Simulation summary

With HSE06, we obtain for NaTaO3 [Cmcm] a calculated energy band gap of 3.94 eV. Experiment gives NaTaO3 (phase not stated) a band gap of 4.0 eV (powder, NiO-loaded photocatalyst).
Calculations on AgInSe₃Zn [C222₁] with HSE06 yield a calculated energy band gap of 1.25 eV.
With HSE06, we obtain for olivine-type InLiO₄Si a calculated energy band gap of 5.08 eV.
With r2SCAN+rVV10, we obtain for Cs₂F₄Mg [I4/mmm] a calculated energy band gap of 7.25 eV.
Calculations on BeHg₃Te₄ [P4̄3m] with HSE06 yield a calculated energy band gap of 0.85 eV.
With r2SCAN+rVV10, we obtain for AlB₂O₆Sc [R3̄] a calculated energy band gap of 5.00 eV.
With HSE06, we obtain for calcium carbonate (CaCO₃) [P1̄] a calculated energy band gap of 6.82 eV.
With HSE06, we obtain for CdMgSSe [Pna2₁] a calculated energy band gap of 2.89 eV.
Calculations on CsLaMgTe3 [Cmcm] with HSE06 yield a calculated energy band gap of 2.51 eV.
With r2SCANh, we obtain for AsSb₃Te₆ [P2₁/m] a calculated energy band gap of 0.40 eV.
Calculations on orthorhombic perovskite terbium orthoferrite with r2SCAN+U (remark: 4f levels left out) yield a calculated energy band gap of 2.68 eV.
Calculations on CuRbSe₄ [P2₁2₁2₁] with HSE06 yield a calculated energy band gap of 1.91 eV.
With r2SCAN+U+rVV10, we obtain for chromium oxide bromide (CrOBr) [Pmmn] a calculated energy band gap of 1.51 eV.
Calculations on Zr2CuAs [P21/m] with r²SCAN yield a calculated energy band gap of 0.00 eV.
With HSE06, we obtain for Bi₂MgO₆Sn [R3] a calculated energy band gap of 4.38 eV.
Calculations on W2N3 [P63/mmc] with r2SCAN+rVV10 yield a calculated energy band gap of 0.00 eV.
With DD-RSH-CAM with spin-orbit coupling, we obtain for AlGaMgO₄ [P4₁22] a calculated energy band gap of 7.45 eV.
With HSEsol, we obtain for Ba₁₅CuSn₈Te₂₄ [P1] a calculated energy band gap of 0.29 eV.
Calculations on příbramite (copper antimony diselenide) [Pnma] with HSE06 yield a calculated energy band gap of 1.23 eV. Measurements on it find a band gap of 1.09 eV.
With an optimally tuned hybrid with spin-orbit coupling, we obtain for Cu₃S₂Se₂V [Cmm2] a calculated energy band gap of 1.91 eV.
Calculations on CaCdO₂ [R3̄m] with r²SCAN yield a calculated energy band gap of 2.46 eV. Measurements on Cd0.5Ca0.5O (alloy, Fm-3m) find an optical gap of 2.83 eV.
With r2SCAN+rVV10, we obtain for chalcopyrite CaGeN₂ a calculated energy band gap of 3.33 eV.
Calculations on N₂NbTi [P4/mmm] with r2SCAN+rVV10 yield a calculated energy band gap of 0.00 eV.
Calculations on Hg₄S₂SeTe [I4̄] with HSE06 yield a calculated energy band gap of 0.00 eV.